Simulation summary

hexagonal AlB2 (aluminum boride) [P6/mmm, hexagonal] by DFT (r2SCAN) -> density of states within about 0.2 eV of the Fermi level 0.117 states/eV per atom
WMoO6 [P4mm], -1% biaxial strain in the (001) plane by MACE-MPA-0 (machine-learned potential) -> volume 14.4 Å³/atom
cubic GeS2 [Pa-3, cubic] by DFT (LDA) -> volume 17.2 Å³/atom; vs lab value: GeS2 (I-42d): volume 22.88 Å³/atom (diffraction)
GeSb2Se4 [I-4m2], at 1 GPa by MACE-MPA-0 (machine-learned potential) -> volume 26.0 Å³/atom
cubic CuAl2O4 (copper aluminum oxide) [Fd-3m, cubic] by DFT-PBE (remark: doubtful) -> density of states within about 0.4 eV of the Fermi level 0.451 states/eV per atom, spin polarisation near the Fermi level -79.15 %
monoclinic Mg2InAl3O8 (magnesium indium aluminum oxide) [Cm, monoclinic] by DFT-PBEsol -> mean electron effective mass 0.33 m_e
orthorhombic K2AuAs (potassium gold arsenide) [Cmcm, orthorhombic], under biaxial strain of +1% in the (001) plane by DFT-PBEsol -> mean electron effective mass 0.27 m_e
hexagonal GaP (gallium phosphide) [P6_3mc, hexagonal], lattice parameters set to GaAs values by PET-MAD-S 1.6+D3(BJ) (machine-learned potential) -> elastic constant C44 39.00 GPa, Poisson's ratio (Hill average) 0.146, longitudinal speed of sound in a polycrystal 5.441 km/s, transverse speed of sound in a polycrystal 3.502 km/s, elastic Debye temperature 405.8 K; vs lab value: unstrained GaP (F-43m): Poisson's ratio 0.31 (single crystal), longitudinal speed of sound 6.32 km/s (298 K), transverse speed of sound 3.75 km/s, Debye temperature 446 K (300 K)
rutile F2Zn [P4_2/mnm, tetragonal] by DFT-PBEsol -> mean electron effective mass 0.42 m_e
4H-CSi, ε_[0001] = -0.5%, uniaxial by DFT-PBEsol -> calculated smallest direct gap 3.267 eV; vs lab value: unstrained CSi (3C, F-43m): smallest direct gap 5.8 eV (X5v-X1c critical point transition, assigned with band calculation, reflectivity)
orthorhombic ZrCrS2 (zirconium chromium sulfide) [Pmm2, orthorhombic] by DFT-PBE (remark: not the ground state) -> formation energy -0.99 eV/atom
rhombohedral Y2Sc2AlN5 (yttrium scandium aluminum nitride) [R3m, rhombohedral] by DFT-PBEsol (remark: doubtful: the gap is so narrow that the bands may be crossed or inverted) -> calculated band gap 0.04 eV
goethite (FeHO2) [Pnma, orthorhombic], under biaxial strain of +2% in the (010) plane by WC -> calculated smallest direct gap 0.365 eV
cubic CdZnAl4O8 (cadmium zinc aluminum oxide) [F-43m, cubic], ε_[110] = +4.5%, uniaxial by DFT-PBE -> energy relative to the unstrained cell 12.90 meV/atom, uniaxial stress, positive in tension 8.941 GPa
orthorhombic TlCoTiO4 (thallium cobalt titanium oxide) [Pnma, orthorhombic] by DFT (r2SCAN) -> net magnetic moment 0.00 μB/atom
trigonal HfZrVN3 (hafnium zirconium vanadium nitride) [P3m1, trigonal], +4.5% shear, axes [11-20] and [0001] by DFT (LDA) (remark: doubtful) -> density of states within about 0.2 eV of the Fermi level 0.502 states/eV per atom
trigonal GaInSeTe [P-3m1, trigonal], under biaxial strain of +2% in the (0001) plane by MACE-MPA-0+D3(BJ) (machine-learned potential) -> volume 30.4 Å³/atom
BiSbTe3, ultrathin sheet, +0.8% equibiaxial in-plane strain by HSE06@PBE -> ionization energy 5.31 eV
wurtzite MgO [P6_3mc, hexagonal] by GW (G0W0@LDA) -> calculated smallest direct gap 6.027 eV; vs lab value: MgO (Fm-3m): band gap 7.77 eV (reflectance)
Al2PAs [P3m1], -1% biaxial strain in the (0001) plane by DFT (r2SCAN) (remark: without LO-TO splitting) -> highest zone-center phonon frequency 474 cm-1
cubic Mo-V compound MoV2 [Fd-3m, cubic] by DFT (r2SCAN) -> density of states within about 0.2 eV of the Fermi level 0.558 states/eV per atom, shear modulus (Hill average) 80.96 GPa, Young's modulus (Hill average) 216.9 GPa, elastic constant C11 339.9 GPa, elastic constant C12 168.5 GPa, elastic constant C44 77.93 GPa
monoclinic Ti4V3N7 (titanium vanadium nitride) [C2/m, monoclinic], ε_[100] = -1%, uniaxial by GFN1-xTB (tight binding) -> volume 8.3 Å³/atom
WS2 (tungsten sulfide), ultrathin sheet, uniaxially strained by +1% along a shortest lattice vector by GFN1-xTB (tight binding) -> lowest optical phonon at the zone centre (negative if imaginary) 305.4 cm⁻¹
monoclinic Ag-Cu-Sn compound Ag3Cu3Sn2 [Pm, monoclinic], under biaxial strain of +1.6% in the (001) plane by DFT (r2SCAN) -> lattice constant a 4.937 Å, lattice constant b 4.508 Å, lattice constant c 6.005 Å, density 9.341 g/cm³, mean distance to the nearest neighbour 2.709 Å, shortest distance from Cu to its first shell of neighbours 2.610 Å
orthorhombic Ca2CuO3 (calcium copper oxide) [Immm, orthorhombic] by DFT-PBEsol -> formation energy -2.27 eV/atom
MoS4Se2W2, ultrathin sheet, +1% equibiaxial in-plane strain by RPBE (remark: doubtful) -> electron affinity 4.12 eV
cubic V-W compound VW [Pm-3m, cubic] by MACE-MPA-0 (machine-learned potential) -> energy relative to the Cmmm order -5.924 meV/atom
HfZrS4, sheet, -1.5% biaxial strain in its plane by PBE0@PBE -> electron affinity 4.52 eV
orthorhombic GeO8SiSn2 [Pmmm, orthorhombic], ε_[100] = -1.6%, uniaxial by rigid-ion Morse (force field) -> energy relative to the unstrained cell 3.160 meV/atom, uniaxial stress, positive in tension -6.127 GPa
MoSSe, ultrathin sheet by HSE06@PBE -> calculated band gap 2.02 eV
monoclinic SrZn2N2 (strontium zinc nitride) [P2/m, monoclinic] by PET-OMat-S (machine-learned potential) -> volume 15.3 Å³/atom
rhombohedral GeSi3 [R3m, rhombohedral] by PET-OMAD-S (machine-learned potential) (remark: without LO-TO splitting) -> highest zone-center phonon frequency 488 cm-1; vs lab value: Si0.75Ge0.25 (diamond-type random alloy, Fd-3m): highest zone-centre phonon 502 cm⁻¹ (film, 300 K, Raman scattering)